DFT results

| Formula | Space group | System | Method | Remark | Result | measured |
|---|---|---|---|---|---|---|
| CsCl-type ZrRu | - | +2.4% isotropic strain within the (001) plane | r2SCAN | - | frequency of the lowest Γ-point optical mode (negative values denote imaginary frequencies) 170.7 cm-1 | - |
| B3 beryllium telluride | - | - | AM05 | - | computed min. direct gap 3.624 eV | smallest direct gap 4.1 eV (zinc blende, 300 K, optical reflection) |
| CaAl2HfO6 | Imm2 | at 4 GPa | PET-OMat-S (machine-learned potential) | - | cell volume per atom 10.0 A^3/atom | - |
| BaMg4La | F-43m | - | PET-MAD-S 1.6 (machine-learned potential) | - | enthalpy of formation -0.11 eV atom⁻¹ | - |
| ordered Mg0.5Zn0.5O | #156 | +0.75% [0001] uniaxial strain | PBEsol | - | effective mass of electrons 0.26 m0 | - |
| B2 thallium chloride | - | - | LDA | - | directionally averaged hole effective mass (harmonic mean) 0.289 m0 | hole mass 0.98 m_e (along perpendicular to [100], polaron mass, X point, perpendicular to 100, cyclotron resonance) |
| ZrZn3 intermetallic | #221 | - | PBEsol | - | enthalpy of formation -0.27 eV atom⁻¹ | - |
| tantalum vanadium carbide Ta4VC5 | #166 | - | optB88-vdW | - | electronic density of states near the Fermi level (within about 0.2 eV) 0.400 states/eV per atom | - |
| ordered Sn0.25Ge0.75Se | #6 | - | HSE06 | - | computed band gap 1.09 eV | - |
| ordered BeIr2Ga0.5Al0.5 | #166 | -1.6% isotropic strain within the (0001) plane | LDA | - | computed band gap 0.00 eV | - |
| vanadium tungsten nitride VW2N3 | #155 | - | PBEsol | - | electronic density of states near the Fermi level (within about 0.2 eV) 0.547 states/eV per atom | - |
| Ca3BN3 | P4/mmm | +2.25% uniaxial strain along [100] | LDA | - | effective mass of electrons 0.35 m0 | - |
| Y2AlSi2 | Immm | +1.5% biaxial strain in the (001) plane | r2SCAN | - | lattice parameter a 4.136 Å; b 5.793 Å; c-axis lattice parameter 8.676 Å; density ρ 4.169 g/cm^3; mean distance to the closest neighbouring atom 2.710 Å; minimum distance from Si to its nearest neighbors 2.424 Å | Y2AlSi2 (Immm): a = 4.05, b = 5.748, c = 8.663 Å (single crystal, single-crystal X-ray diffraction, on the paper's own axes) |
| rutile-type iridium oxide | - | - | LDA | - | electronic density of states near the Fermi level (within about 0.2 eV) 0.488 states/eV per atom | - |
| chromium molybdenum oxide CrMoO6 | #90 | - | PBEsol | doubtful: it relaxed to a cell whose proportions differ from the given one's by over 8% | cell volume per atom 13.6 A^3/atom | - |
| ScH2F | #123 | - | optB88-vdW | - | computed band gap 2.21 eV | - |
| Mo2C | Pbcn | at 7.5 GPa | LDA | without LO-TO splitting | highest-frequency Γ mode without LO–TO splitting 745 cm-1 | - |
| NbOBrI | - | 2D sheet, isotropic in-plane strain of +0.75% | PBE | - | effective mass of electrons 0.70 m0 | - |
| magnesium tin selenide Mg2SnSe3 | #164 | - | SevenNet-0 (machine-learned potential) | - | VRH shear modulus G 26.50 GPa; Young's modulus (Voigt–Reuss–Hill average) 68.59 GPa; second-order elastic constant C11 83.15 GPa; second-order elastic constant C12 36.84 GPa; second-order elastic constant C13 40.03 GPa; second-order elastic constant C33 103.9 GPa | - |
| V2CSi | #166 | in the unit cell of Nb2CSi | PBEsol | without LO-TO splitting | highest-frequency Γ mode without LO–TO splitting 623 cm-1 | - |
| MgO | Fm-3m | - | PET-OMat-S (machine-learned potential) | - | longitudinal wave speed cL in a polycrystal 9.420 km s⁻¹; vt (polycrystal) 5.794 km s⁻¹; Debye temperature from elastic constants 894.4 K | longitudinal speed of sound 9.57 km/s, transverse speed of sound 6.04 km/s (rock salt, 293 K, Hill average of single-crystal constants, resonance), Debye temperature 946 K (limit as T approaches 0 K) |
| aluminum gallium nitride Al2GaN3 | #139 | - | PBE | doubtful: it includes the strain energy of another functional's geometry | enthalpy of formation -0.76 eV atom⁻¹ | - |
| calcium lanthanum titanium oxide CaLa2TiO6 | #148 | - | r2SCAN | - | enthalpy of formation -3.61 eV atom⁻¹ | - |
| silicon carbide (SiC) | #38 | - | PBEsol | - | frequency of the lowest Γ-point optical mode (negative values denote imaginary frequencies) 174.3 cm-1 | - |